Q: What does HSE06@PBE give for BeO (space group Fm3̄m)?
A: The calculated E_g^dir is 10.80 eV.
In the lab, BeO (wurtzite, P63mc) shows a band gap of 10.6 eV.